First-principles data

PET-OMAD-S (machine-learned potential) predicts that trigonal CdZn3S2Se2 (P3m1, trigonal) (remark: without LO-TO splitting) has a highest zone-center phonon frequency of 313 cm-1. SevenNet-0 (machine-learned potential) gives an ultrathin sheet of iron dibromide (remark: without LO-TO splitting) a highest zone-center phonon frequency of 231 cm-1. PET-MAD-S 1.6 (machine-learned potential) gives tetragonal Na2InAlCl6 (P4/mmm, tetragonal) (remark: without LO-TO splitting) a highest zone-center phonon frequency of 358 cm-1. PET-OMat-S (machine-learned potential) gives trigonal Pt2Ni3Ge2Si3 (P3m1, trigonal) (remark: without LO-TO splitting) a highest zone-center phonon frequency of 341 cm-1. GFN1-xTB (tight binding) predicts that orthorhombic TaSi3Ge4 (Amm2, orthorhombic) (remark: without LO-TO splitting) has a highest zone-center phonon frequency of 341 cm-1. GFN1-xTB (tight binding) predicts that monoclinic Ti5WC3 (Cm, monoclinic) (remark: without LO-TO splitting) has a highest zone-center phonon frequency of 646 cm-1. MACE-MPA-0 (machine-learned potential) predicts that tetragonal WCo2Al (P4/mmm, tetragonal) (remark: without LO-TO splitting) has a highest zone-center phonon frequency of 319 cm-1. PET-MAD-S 1.6 (machine-learned potential) gives rock-salt lanthanum monoantimonide (remark: without LO-TO splitting) a highest zone-center phonon frequency of 112 cm-1. PET-OMat-S (machine-learned potential) gives rhombohedral Zr3Ge3N8 (R3, rhombohedral) (remark: without LO-TO splitting) a highest zone-center phonon frequency of 790 cm-1. PET-OMAD-S (machine-learned potential) gives trigonal SnSi5 (P3m1, trigonal) (-1.2% biaxial strain in the (0001) plane) (remark: without LO-TO splitting) a highest zone-center phonon frequency of 478 cm-1. PBEsol gives tetragonal HfSn3O8 (P-42m, tetragonal) (remark: without LO-TO splitting) a highest zone-center phonon frequency of 707 cm-1. Tersoff (force field) predicts that GeSi3 (Fmm2) (-1% uniaxial strain along [001]) (remark: without LO-TO splitting) has a highest zone-center phonon frequency of 552 cm-1. In the lab, Si0.75Ge0.25 (diamond-type random alloy, Fd-3m) shows a highest zone-centre phonon of 502 cm⁻¹ (film, 300 K, Raman scattering). PET-OMAD-S (machine-learned potential) gives Ga4P2AsSb (Cm) (remark: without LO-TO splitting) a highest zone-center phonon frequency of 356 cm-1. PBEsol predicts that β-carborundum (+2.4% uniaxial strain along [001]) (remark: without LO-TO splitting) has a highest zone-center phonon frequency of 778 cm-1. In experiments on unstrained SiC (3C (zinc blende), F-43m), the highest zone-centre phonon is 797.5 cm⁻¹ (292 K, FTIR reflectance). rVV10 predicts that hexagonal MoHfS4 (P-6m2, hexagonal) (remark: without LO-TO splitting) has a highest zone-center phonon frequency of 406 cm-1. SevenNet-l3i5 (machine-learned potential) gives rhombohedral Cu2OSe (R-3m, rhombohedral) (remark: without LO-TO splitting) a highest zone-center phonon frequency of 250 cm-1.